[DFT-r2SCAN] YTaC2 (R-3m): theoretical VBM–CBM gap = 0.0 eV
[DFT-r2SCAN] NdNiRuSb2 (P4/nmm) (remark: 4f levels left out): theoretical VBM–CBM gap = 0.0 eV
[DFT-r2SCAN] MgZn2N2 (magnesium zinc nitride) (C2/c): theoretical VBM–CBM gap = 0.9 eV
[DFT-HSE06] TlSbO2 (P2/c): theoretical VBM–CBM gap = 1.7 eV
[r²SCAN+rVV10] CsHf2N3 (P63/mmc): theoretical VBM–CBM gap = 1.5 eV
[DFT-HSE06] K2Zn2Be2Si3O11 (Imma): theoretical VBM–CBM gap = 5.5 eV
[vdW-DF3-opt2] BiICl2 (C2): theoretical VBM–CBM gap = 2.5 eV
[DFT-HSE06] BaHg2CdS4 (barium mercury cadmium sulfide) (I222): theoretical VBM–CBM gap = 2.4 eV
[DFT-HSE06] AsOCl (P21/c): theoretical VBM–CBM gap = 4.5 eV
[DFT-r2SCAN] Er2Rh3Ge (erbium rhodium germanide) (R-3m) (remark: 4f levels left out): theoretical VBM–CBM gap = 0.0 eV
[DFT-HSE06] Na3ScCl6 (P21/c): theoretical VBM–CBM gap = 5.7 eV
[DFT-r2SCAN] YAl3C3 (yttrium aluminum carbide) (P63/mmc): theoretical VBM–CBM gap = 0.2 eV
[DFT-r2SCAN] CuTi3PS4 (P2/m): theoretical VBM–CBM gap = 0.0 eV
[DFT-HSE06] Ba2AlSbO6 (Fm-3m): theoretical VBM–CBM gap = 3.2 eV
[DFT-r2SCAN] NdNiGa2 intermetallic (Cmmm) (remark: 4f levels left out): theoretical VBM–CBM gap = 0.0 eV
[DD-r²SCANH with spin-orbit coupling] monoclinic GaAlO3 (C2/m): theoretical VBM–CBM gap = 6.8 eV [measured: GaAlO3 (alloy, R-3c): band gap 6.45 eV (film, XPS energy-loss onset)]
[optB86b-vdW] TiTeSe4 (C2/m): theoretical VBM–CBM gap = 0.0 eV
[DFT-HSE06] Na2SnSe3 (sodium tin selenide) (Cc): theoretical VBM–CBM gap = 2.1 eV
[HSE06+D3] Tl2CuGaO3 (thallium copper gallium oxide) (Cm): theoretical VBM–CBM gap = 2.2 eV
[DFT-HSE06] WSiO5 (Cc): theoretical VBM–CBM gap = 4.6 eV
[DFT-HSE06] Cs2TiCl6 (Fm-3m): theoretical VBM–CBM gap = 3.6 eV [measured: Cs2TiCl6 (Fm-3m): optical gap 2.54 eV (film, optical absorption onset)]
[evGW0] ZrNCl (R-3m): theoretical VBM–CBM gap = 3.1 eV [measured: band gap 3.0 eV]
[DFT-HSE06] RbI5 (rubidium iodide) (Cc): theoretical VBM–CBM gap = 2.1 eV
[DFT-r2SCAN] ZrCd3 (Pm-3m): theoretical VBM–CBM gap = 0.0 eV
[DFT-HSE06] K2PO4 (C2/m): theoretical VBM–CBM gap = 5.9 eV
[DFT-r2SCAN] LaLu3Ir4 (P4/mmm): theoretical VBM–CBM gap = 0.0 eV
[BEEF-vdW] La2TbAl6 intermetallic (P6/mmm) (remark: 4f levels left out): theoretical VBM–CBM gap = 0.0 eV
[HSE06+D3] CdGa2S4 (cadmium gallium sulfide) (P-42m): theoretical VBM–CBM gap = 3.0 eV [measured: CdGa2S4 (defect chalcopyrite, I-4): band gap 3.44 eV (298 K)]
[DFT-r2SCAN] Li2SrIr intermetallic (R-3m): theoretical VBM–CBM gap = 0.0 eV
[DFT-HSE06] LaAu3O6 (lanthanum gold oxide) (C2/m): theoretical VBM–CBM gap = 2.5 eV
[DFT-HSE06] Ga2AlAsSe3 (Cm): theoretical VBM–CBM gap = 1.4 eV
[r²SCAN+rVV10] CuIn5S8 thiospinel: theoretical VBM–CBM gap = 0.5 eV [measured: CuIn5S8 (alloy, Fd-3m): band gap 1.5 eV (optical gap)]